DFT results

In4NSb2As in Pmm2, #25 was studied in r2SCAN meta-GGA, where its calculated bandgap equals 0.00 eV.
Within GGA-PBEsol, In5AlP3As3 in P3m1 (remark: without LO-TO splitting) is found to have an ω_max(Γ) of 359 cm-1.
Be2Zn3Se5 in R3m was studied in GGA-PBEsol, where its V/N equals 20.2 Å³ per atom.
Within GGA-PBEsol, La6Sn2ON in Fm-3m, #225 is found to have a bulk modulus K of 77 GPa.
KAg2SbSe4 in I-42m, #121 was studied in HSE06 hybrid DFT, where its lowest optical-branch frequency at the BZ center (negative for an imaginary mode) equals 18.79 cm-1.
Sb3Se2 in R-3m (-3.6% biaxial strain in the (0001) plane) was studied in HSE06 hybrid DFT (remark: without LO-TO splitting), where its ω_max(Γ) equals 204 cm-1.
the Ru-Rh compound RuRh3 in P-6m2, #187 was studied in WC, where its electronic DOS in a window of about ±0.2 eV centered on the Fermi energy equals 1.350 states/eV per atom and its avg. Fermi velocity vF equals 4.025 10⁵ m/s.
GaB4AsP3Sb in P1, #1 was studied in r2SCAN meta-GGA, where its As–neighbour distance averaged over the 3 closest atoms equals 2.095 Å.
Within rVV10, Na2HOCl in P4mm, #99 (remark: doubtful) is found to have a harmonic mean of the directional hole effective masses of 1.776 m_e.
Within GGA-PBEsol, CdHg2In3Sb3Se3 in Cm is found to have a ΔHf of -0.20 eV per atom.
SnTe (tin telluride) in P3m1, #156 was studied in rev-vdW-DF2, where its V/N equals 35.3 Å³ per atom. Experimentally, SnTe (Fm-3m) has a volume of 31.11 Å³/atom (diffraction).
Within PBE0, ordered In0.25Al0.25Ga0.5As in I-4, #82 is found to have a V/N of 24.1 Å³ per atom.
Co2In2Ge (cobalt indium germanide) in P-3m1, #164 was studied in SevenNet-0 (machine-learned potential), where its lowest optical-branch frequency at the BZ center (negative for an imaginary mode) equals 97.24 cm-1.
ordered ZnS0.25Se0.5Te0.25 in Pmm2, #25 was studied in Stillinger-Weber (force field), where its Hill-averaged shear modulus GH equals 35.15 GPa, its Young's modulus (Voigt–Reuss–Hill average) equals 92.39 GPa, its highest zone-center phonon frequency of the computed cell equals 429.4 cm-1, its Poisson's ratio from the Hill-averaged bulk and shear moduli equals 0.314, its longitudinal sound velocity vl (polycrystalline) equals 5.042 km/s and its vt (polycrystal) equals 2.625 km/s.
YScO3 in R3c was studied in GGA-PBEsol, where its highest zone-center phonon frequency of the computed cell equals 640.0 cm-1.
TaO2 (tantalum dioxide) in P-3m1, #164 was studied in rVV10 (remark: without LO-TO splitting), where its ω_max(Γ) equals 556 cm-1.
Within PET-OMat-S (machine-learned potential), Be3Hg5S6Se2 in P3m1, #156 is found to have a ΔHf of -0.31 eV per atom.
Within r2SCAN+D3(BJ)-ATM, ordered MgCdSnSe2.5S0.5 in Cm, #8 is found to have a ΔHf of -0.85 eV per atom.
VGe2 in P6222 (on the lattice of TiGe2) was studied in SevenNet-l3i5 (machine-learned potential) (remark: without LO-TO splitting), where its ω_max(Γ) equals 233 cm-1.
Within GGA-PBEsol, RbCuS (rubidium copper sulfide) in I4/mmm, #139 is found to have an average electron effective mass of 0.61 m_e.
SrPbCu2O2Te2 in P3m1, #156 was studied in r2SCAN meta-GGA (remark: doubtful: it includes the strain energy of another functional's geometry), where its ΔHf equals -1.04 eV per atom.
the Sc-Pd-Ga compound ScPd2Ga in P63/mmc, #194 was studied in MACE-MPA-0 (machine-learned potential), where its ΔHf equals -0.84 eV per atom.
ScSn2TaO6 (scandium tin tantalum oxide) in Amm2, #38 was studied in LAK (remark: doubtful: it includes the strain energy of another functional's geometry), where its ΔHf equals -2.60 eV per atom.
Within r2SCAN+D3(BJ), Zr3SeTe5 in P3m1 (+0.8% biaxial strain in the (0001) plane) (remark: without LO-TO splitting) is found to have an ω_max(Γ) of 230 cm-1.